C12H8IN3 (P-1): calculated and measured properties

Volume: calculated: r²SCAN+rVV10 10.94 Å³/atom | experiment: 11.20 Å³/atom (123 K, diffraction)